Within PBE, YGaO3 (space group R32) is found to have an elastic stiffness c33 of 206.9 GPa, an elastic stiffness c44 of 51.65 GPa, a Poisson's ratio from the Hill-averaged bulk and shear moduli of 0.336, a speed of sound (longitudinal, polycrystalline) of 6.542 km s⁻¹, a v_t (polycrystal) of 3.253 km s⁻¹ and a θ_D from the mean sound velocity of 469.5 K. A sheet of ZrSSe (+0.5% equibiaxial in-plane strain) was studied in r2SCAN, where its reciprocal of the direction-averaged inverse hole effective mass equals 0.226 m0. Within PBEsol, rock-salt yttrium arsenide (space group Fm-3m) ([001] axis strained uniaxially by -0.75%) (remark: without LO-TO splitting) is found to have a highest Γ-point phonon frequency of 200 cm-1. Within PBE, TiWTaC3 (space group P3m1) is found to have an average DOS within approximately ±0.2 eV of the Fermi level of 0.343 states/eV per atom. TiVSi2 (space group Immm) ([001] axis strained uniaxially by +2%) was studied in PBEsol, where its average DOS within approximately ±0.2 eV of the Fermi level equals 0.643 states/eV per atom, its average Fermi velocity equals 4.021 10⁵ m/s, its strain energy per atom equals 1.896 meV/atom and its axial stress under uniaxial loading (tensile positive) equals 2.335 GPa. ZnCl2 (space group P42/nmc) was studied in revPBE+D3(BJ), where its Voigt–Reuss–Hill shear modulus equals 10.69 GPa, its polycrystalline Young's modulus (Hill) equals 27.51 GPa, its elastic stiffness c11 equals 60.47 GPa, its elastic stiffness c12 equals 2.40 GPa and its elastic stiffness c13 equals 14.89 GPa. Within LDA, Li2C3 (space group C2/m) is found to have a calculated E_g of 0.00 eV. TaVSe5 (space group Pm) was studied in r2SCAN+rVV10 (remark: doubtful: the k-points may have missed a band edge, or a crossing of bands), where its electron effective mass equals 1.38 m0. AgPd2FeO4 (space group C2/m) (-3% biaxial strain in the (001) plane, other dimensions held) was studied in PBEsol, where its avg. NN distance r_NN equals 1.900 angstrom, its shortest Fe–neighbor distance in the first coordination shell equals 1.853 angstrom and its distance from iron to the furthest atom in its first coordination sphere equals 1.858 angstrom. As measured, TaRu (L1_0, P4/mmm) has a density of 14.83 g/cm³. Within PBEsol, TaRu (space group R-3m) is found to have a unit-cell edge length a of 2.914 angstrom, a unit cell dimension c of 12.84 angstrom, a D_calc of 14.88 g cm⁻³ and an avg. NN distance r_NN of 2.722 angstrom. ordered In0.4Al0.6P0.4As0.6 (space group R3m) was studied in PBEsol (remark: without LO-TO splitting), where its highest Γ-point phonon frequency equals 424 cm-1. Experiment gives CsMn2P2 (I4/mmm) a volume of 23.87 Å³/atom (diffraction). Within LDA, CsMn2P2 (space group I4/mmm) is found to have a V/N of 19.8 Å^3/atom. Ti3SiSe8 (space group C2/m) (under biaxial strain of -1.6% in the (100) plane) was studied in GFN1-xTB (tight binding), where its average DOS within approximately ±0.4 eV of the Fermi level equals 1.099 states/eV per atom, its strain energy per atom equals 3.833 meV/atom and its mean biaxial stress (tension positive) equals -2.545 GPa. Within r2SCAN, NaPb3 (space group Pm-3m) is found to have an average DOS within approximately ±0.2 eV of the Fermi level of 0.483 states/eV per atom, a Voigt–Reuss–Hill shear modulus of 12.61 GPa, a polycrystalline Young's modulus (Hill) of 34.02 GPa, an elastic stiffness c11 of 50.07 GPa, an elastic stiffness c12 of 31.12 GPa and an elastic stiffness c44 of 15.28 GPa. Within PBE, VMoN2 (space group P4/mmm) (remark: doubtful) is found to have an average Fermi velocity of 3.854 10⁵ m/s. PbBi2TiO6 (space group R3) was studied in PBEsol, where its θ_D from the mean sound velocity equals 196.2 K. Within PET-OMAD-S (machine-learned potential), ScMgGe (space group P6_3/mmc) is found to have a Voigt–Reuss–Hill shear modulus of 43.32 GPa, a polycrystalline Young's modulus (Hill) of 108.2 GPa, a Poisson's ratio from the Hill-averaged bulk and shear moduli of 0.248, a speed of sound (longitudinal, polycrystalline) of 5.526 km s⁻¹, a v_t (polycrystal) of 3.197 km s⁻¹ and a θ_D from the mean sound velocity of 399.2 K. Within PBE, Li2Co3NbO8 (space group P6_3mc) ([11-20] axis strained uniaxially by -1.2%) (remark: doubtful) is found to have an electron effective mass of 4.41 m0. Within PBE+D4, In2AlP2As (space group P3m1) is found to have a V/N of 24.8 Å^3/atom. Within MS2, InGa3N3As (space group P3m1) is found to have an average DOS within approximately ±0.2 eV of the Fermi level of 0.116 states/eV per atom. rock-salt NbC (space group Fm-3m) was studied in PBE, where its average DOS within approximately ±0.2 eV of the Fermi level equals 0.361 states/eV per atom and its average Fermi velocity equals 8.157 10⁵ m/s. 3R-indium monoselenide was studied in SevenNet-0+D3(BJ) (machine-learned potential), where its elastic stiffness c44 equals 2.86 GPa. YSc2Al3N6 (space group C2/m) was studied in PBE, where its V/N equals 11.5 Å^3/atom. ordered CdSe0.5Te0.5 (space group R3m) (at a pressure of 3 GPa) was studied in PBEsol, where its calculated direct band gap equals 0.220 eV. Within PBE, ZrTaNb2N4 (space group R-3m) is found to have an average DOS within approximately ±0.2 eV of the Fermi level of 0.395 states/eV per atom. VNbO4 (space group Cmmm) was studied in PBE, where its distance from niobium to the furthest atom in its first coordination sphere equals 2.014 angstrom. MgCdSn2Se4 (space group Cmmm) (-1.6% uniaxial strain along [001]) was studied in PBE, where its unit-cell edge length a equals 8.371 angstrom, its unit-cell edge length b equals 11.72 angstrom, its unit cell dimension c equals 4.079 angstrom, its D_calc equals 5.724 g cm⁻³, its avg. NN distance r_NN equals 2.896 angstrom and its shortest Mg–neighbor distance in the first coordination shell equals 2.866 angstrom. Within PBEsol, Zr2TaNbN4 (space group Pmm2) is found to have a V/N of 11.0 Å^3/atom. AgSbPCl (space group Amm2) (at 1.5 GPa) was studied in LDA, where its V/N equals 20.2 Å^3/atom. Within PBEsol, BaLaBiCl8 (space group C2) is found to have a unit-cell edge length a of 8.584 angstrom, a unit-cell edge length b of 12.59 angstrom, a unit cell dimension c of 5.360 angstrom, a D_calc of 4.536 g cm⁻³, an avg. NN distance r_NN of 2.856 angstrom and an interaxial angle β in the conventional cell of 103.6 °. ScCdInO4 (space group R3m) (at a pressure of 7.5 GPa) was studied in PBEsol, where its ΔV/V equals -4.515 %. Within TPSS, Pd5NiGe3 (space group Amm2) (under biaxial strain of -1.6% in the (001) plane) is found to have an average DOS within approximately ±0.2 eV of the Fermi level of 0.236 states/eV per atom, a strain energy per atom of 4.310 meV/atom and a mean biaxial stress (tension positive) of -2.972 GPa.